First-principles data

| compound | symmetry | case | theory | result | measured |
|---|---|---|---|---|---|
| Mg2La | Fd-3m | - | DFT (PBEsol) | unit cell dimension a 8.679 Å; ρ 3.811 g/cm^3; nearest-neighbor distance averaged over all atoms 3.245 Å | a = 8.787 Å (Cu2Mg type), density = 3.677 g/cm³ |
| ordered Cd0.5Zn0.5S | P-4m2, #115 | - | DFT (PBEsol) | unit cell dimension a 3.933 Å; cell length c 5.656 Å; ρ 4.592 g/cm^3; nearest-neighbor distance averaged over all atoms 2.382 Å; minimum first-shell distance around S 2.340 Å; maximum first-shell bond length around sulfur 2.510 Å | - |
| HfPtSi | F-43m, #216 | +1.5% equibiaxial strain in (111) | DFT (PBEsol) | unit cell dimension a 6.087 Å; ρ 11.84 g/cm^3; nearest-neighbor distance averaged over all atoms 2.598 Å; minimum first-shell distance around Si 2.588 Å; maximum first-shell bond length around silicon 2.651 Å; out-of-plane strain normal to (111) -1.180 % | - |
| 2H-LiNbS2 | - | uniaxial strain ∥ [0001]: -0.5% | DFT (PBEsol) | unit cell dimension a 3.333 Å; cell length c 12.79 Å; ρ 4.427 g/cm^3; nearest-neighbor distance averaged over all atoms 2.489 Å; minimum first-shell distance around Nb 2.477 Å; maximum first-shell bond length around niobium 2.477 Å | unstrained LiNbS2 (P63/mmc): a = 3.331, c = 12.9 Å (diffraction) |
| hexagonal GaN | - | -1.5% equibiaxial strain in (0001) | DFT (PBEsol) | unit cell dimension a 3.134 Å; cell length c 5.221 Å; ρ 6.263 g/cm^3; nearest-neighbor distance averaged over all atoms 1.927 Å; minimum first-shell distance around Ga 1.927 Å; maximum first-shell bond length around gallium 1.946 Å | unstrained GaN (wurtzite, P63mc): a = 3.19, c = 5.189 Å (298 K), density = 6.1 g/cm³ (300 K) |
| rock salt TiC | Fm-3m, #225 | at 9 gigapascals | DFT (PBEsol) | unit cell dimension a 4.248 Å; ρ 5.188 g/cm^3; nearest-neighbor distance averaged over all atoms 2.124 Å; minimum first-shell distance around C 2.124 Å; maximum first-shell bond length around carbon 2.124 Å; relative volume variation -3.114 % | TiC (Fm-3m) at ambient pressure: density = 4.9 g/cm³ (whisker); TiC (NaCl type, Fm-3m) at ambient pressure: a = 4.327 Å (298 K) |
| cubic antiperovskite Sr3PbO | - | - | DFT (PBEsol) | unit cell dimension a 5.125 Å; ρ 5.996 g/cm^3; nearest-neighbor distance averaged over all atoms 2.775 Å; mean Pb–neighbor distance (12 nearest neighbors) 3.624 Å | a = 5.15 Å (antiperovskite) |
| fluorite-type PtAl2 | - | - | DFT (PBEsol) | unit cell dimension a 5.897 Å; ρ 8.067 g/cm^3; nearest-neighbor distance averaged over all atoms 2.553 Å; minimum first-shell distance around Pt 2.553 Å; maximum first-shell bond length around platinum 2.553 Å | a = 5.922 Å (cubic), density = 7.963 g/cm³ (X-ray) |
| WGeSi | P4/nmm, #129 | - | DFT (PBEsol) | unit cell dimension a 3.252 Å; cell length c 8.021 Å; ρ 11.14 g/cm^3; nearest-neighbor distance averaged over all atoms 2.596 Å | - |
| AlBNP | P3m1 | +0.8% biaxial strain in the (0001) plane | DFT (PBEsol) | unit cell dimension a 3.180 Å; cell length c 5.292 Å; ρ 2.965 g/cm^3; nearest-neighbor distance averaged over all atoms 1.772 Å; minimum first-shell distance around B 1.595 Å; maximum first-shell bond length around boron 1.595 Å | - |
| TiRu2Al | P4/mmm, #123 | - | DFT (PBEsol) | unit cell dimension a 4.234 Å; cell length c 3.039 Å; ρ 8.440 g/cm^3; nearest-neighbor distance averaged over all atoms 2.606 Å | - |
| BN | F-43m, #216 | - | DFT (PBEsol) | unit cell dimension a 3.608 Å; ρ 3.510 g/cm^3; nearest-neighbor distance averaged over all atoms 1.562 Å | a = 3.615 Å (zincblende, 298 K), density = 3.49 g/cm³ (zincblende, ceramic, sintered compact) |
| ordered Ga0.5Al0.5N | P3m1, #156 | +2% equibiaxial strain in (11-20) | DFT (PBEsol) | unit cell dimension a 3.187 Å; cell length c 5.202 Å; ρ 4.600 g/cm^3; nearest-neighbor distance averaged over all atoms 1.927 Å; minimum first-shell distance around Ga 1.948 Å; maximum first-shell bond length around gallium 1.989 Å | - |
| CsI | Fm-3m | - | DFT (PBEsol) | unit cell dimension a 7.648 Å; ρ 3.858 g/cm^3; nearest-neighbor distance averaged over all atoms 3.824 Å; mean Cs–neighbor distance (6 nearest neighbors) 3.824 Å | a = 7.66 Å (β, rock-salt); CsI (CsCl type, Pm-3m): density = 4.51 g/cm³ |
| ZrSiO4 | I41/amd, #141 | - | DFT (PBEsol) | unit cell dimension a 6.618 Å; cell length c 5.986 Å; ρ 4.644 g/cm^3; nearest-neighbor distance averaged over all atoms 1.715 Å; minimum first-shell distance around Si 1.633 Å; maximum first-shell bond length around silicon 1.633 Å | a = 6.627, c = 5.979 Å (diffraction), density = 4.6 g/cm³ (zircon, 298 K) |
| KYS2 | R-3m | - | DFT (PBEsol) | unit cell dimension a 3.991 Å; cell length c 21.71 Å; ρ 3.196 g/cm^3; nearest-neighbor distance averaged over all atoms 2.839 Å; minimum first-shell distance around S 2.736 Å; maximum first-shell bond length around sulfur 2.736 Å | a = 4.022, c = 21.85 Å (α-NaFeO2 type) |
| hcp Sc | P63/mmc | at 6 GPa | DFT (PBEsol) | unit cell dimension a 3.185 Å; cell length c 4.918 Å; ρ 3.457 g/cm^3; nearest-neighbor distance averaged over all atoms 3.070 Å; minimum first-shell distance around Sc 3.070 Å; maximum first-shell bond length around scandium 3.185 Å | Sc (P63/mmc) at ambient pressure: density = 3 g/cm³ (298 K); Sc (hexagonal close packed, P63/mmc) at ambient pressure: a = 3.309, c = 5.268 Å (298 K, average of several determinations) |
| 211 MAX phase Nb2AlC | - | uniaxial strain ∥ [0001]: +3.6% | DFT (PBEsol) | unit cell dimension a 3.063 Å; cell length c 14.34 Å; ρ 6.407 g/cm^3; nearest-neighbor distance averaged over all atoms 2.360 Å; minimum first-shell distance around C 2.173 Å; maximum first-shell bond length around carbon 2.173 Å | unstrained Nb2AlC (MAX phase, P63/mmc): a = 3.1, c = 13.8 Å; unstrained Nb2AlC (P63/mmc): density = 6.34 g/cm³ (polycrystal) |
| B20 PtAl | P213, #198 | at 7.5 gigapascals | DFT (PBEsol) | unit cell dimension a 4.813 Å; ρ 13.23 g/cm^3; nearest-neighbor distance averaged over all atoms 2.570 Å; minimum first-shell distance around Pt 2.570 Å; maximum first-shell bond length around platinum 2.582 Å; relative volume variation -3.353 % | PtAl (B20, P213) at ambient pressure: a = 4.855 Å; PtAl (P213) at ambient pressure: density = 12.8 g/cm³ (X-ray) |
| MgCu2-type ScNi2 | - | - | DFT (PBEsol) | unit cell dimension a 6.813 Å; ρ 6.820 g/cm^3; nearest-neighbor distance averaged over all atoms 2.547 Å | a = 6.926 Å (diffraction) |
| MgPbSnSe3 | P3m1, #156 | - | DFT (PBEsol) | unit cell dimension a 4.133 Å; cell length c 10.21 Å; ρ 6.459 g/cm^3; nearest-neighbor distance averaged over all atoms 2.882 Å | - |
| rhombohedral Al4C3 | R-3m | at 2 GPa | DFT (PBEsol) | unit cell dimension a 3.326 Å; cell length c 24.88 Å; ρ 3.009 g/cm^3; nearest-neighbor distance averaged over all atoms 1.958 Å; minimum first-shell distance around C 1.913 Å; maximum first-shell bond length around carbon 2.161 Å | Al4C3 (R-3m) at ambient pressure: a = 3.33, c = 24.89 Å (X-ray diffraction); Al4C3 (hexagonal, R-3m) at ambient pressure: density = 2.99 g/cm³ |
| HfWN2 | P-6m2, #187 | - | DFT (PBEsol) | unit cell dimension a 2.918 Å; cell length c 5.847 Å; ρ 15.03 g/cm^3; nearest-neighbor distance averaged over all atoms 2.189 Å | - |
| Ti2AlN | P63/mmc | at 5 GPa | DFT (PBEsol) | unit cell dimension a 2.937 Å; cell length c 13.40 Å; ρ 4.536 g/cm^3; nearest-neighbor distance averaged over all atoms 2.231 Å; minimum first-shell distance around Ti 2.048 Å; maximum first-shell bond length around titanium 2.048 Å | Ti2AlN (H phase, P63/mmc) at ambient pressure: density = 4.31 g/cm³ (298 K, from X-ray lattice parameters); Ti2AlN (P63/mmc) at ambient pressure: a = 2.999, c = 13.65 Å |